DFT results

According to PBE, Hf2Ta2NbC5 (space group No. 166) ((0001) in-plane biaxial strain of -2%) has a density of states within about 0.2 eV of the Fermi level of 0.261 states/eV per atom, an energy relative to the unstrained cell of 18.23 meV/atom and a mean in-plane stress, positive in tension of -13.04 GPa.
At the PET-OMat-S+D3(BJ) (machine-learned potential) level, AgBS2 (space group No. 122) shows an energy of formation of -0.35 eV per atom.
At the rev-vdW-DF2 level, Ge4SSe2Te (space group No. 6) (+4.5% uniaxial deformation along [010]) shows a theoretical smallest direct gap of 0.508 eV.
According to PBE, Al4TiC4 (space group No. 164) has a density of 3.335 g/cm³, a mean distance to the nearest neighbour of 2.017 Å, a lattice constant a of 3.295 Å, a lattice constant c of 21.59 Å and a mean distance from the Ti site to its 6 nearest neighbours of 2.269 Å.
According to PBEsol, HfV3O8 (space group No. 47) has a volume of 10.4 Å³ per atom.
According to HSE06@PBE, SnSiO4 (space group No. 109) ((001) in-plane biaxial strain of +1.2%) has a theoretical smallest direct gap of 4.289 eV.
At the PBEsol level, ScAlSiO (space group No. 166) shows a volume of 15.7 Å³ per atom.
At the r²SCAN+rVV10 level, SrSc2HfO6 (space group No. 44) ((001) in-plane biaxial strain of +1.5%) shows a volume of 12.8 Å³ per atom.
At the PBE level, TaSi3C4 (space group No. 156) (+1.6% uniaxial deformation along [0001]) shows a density of states within about 0.2 eV of the Fermi level of 0.374 states/eV per atom.
According to HSE06+D3(BJ)-ATM, KRbBi2F8 (space group No. 10) has a theoretical band gap of 6.13 eV.
According to PBE, SiGe11 (space group No. 156) (-0.75% uniaxial deformation along [11-20]) has a lattice constant a of 4.038 Å, a lattice constant c of 20.01 Å, a density of 4.884 g/cm³, a mean distance to the nearest neighbour of 2.468 Å, a shortest distance from Si to its first shell of neighbours of 2.441 Å and a longest distance from Si to its first shell of neighbours of 2.460 Å.
At the PBE level, TlGaSeTe (space group No. 69) shows a theoretical band gap of 0.44 eV.
According to PBE, In3Ti2AlO9 (space group No. 164) has a density of 5.841 g/cm³, a mean distance to the nearest neighbour of 2.025 Å, a lattice constant a of 5.441 Å, a lattice constant c of 6.777 Å and a mean distance from the In site to its 12 nearest neighbours of 2.745 Å.
According to PBE+D3(BJ), PbSnO2 (space group No. 99) (under uniaxial strain of +2% in the [001] direction, other dimensions fixed) (remark: without LO-TO splitting) has a top optical phonon of 427 cm⁻¹.
According to GFN1-xTB (tight binding), Bi3Te2Se (space group No. 156) ((0001) in-plane biaxial strain of -0.8%) has an energy relative to the unstrained cell of 0.675 meV/atom and a mean in-plane stress, positive in tension of -0.445 GPa.
According to PBEsol, 3C-SiC has a Poisson's ratio (Hill average) of 0.169, a Vickers hardness (empirical estimate) of 28.36 GPa, a longitudinal speed of sound in a polycrystal of 12.09 km/s, a transverse speed of sound in a polycrystal of 7.631 km/s and an elastic Debye temperature of 1148 K. Experimentally, SiC (F-43m) has a Poisson's ratio of 0.2 (chemical vapour deposited), a Vickers hardness of 34 GPa, a longitudinal speed of sound of 11.2 km/s (cubic) and a Debye temperature of 1200 K (3C, 300 K). Experimentally, SiC (phase not stated) has a transverse speed of sound of 7.2 km/s (ceramic, armour-grade tile, density 3.155 g/cm3, ultrasonic).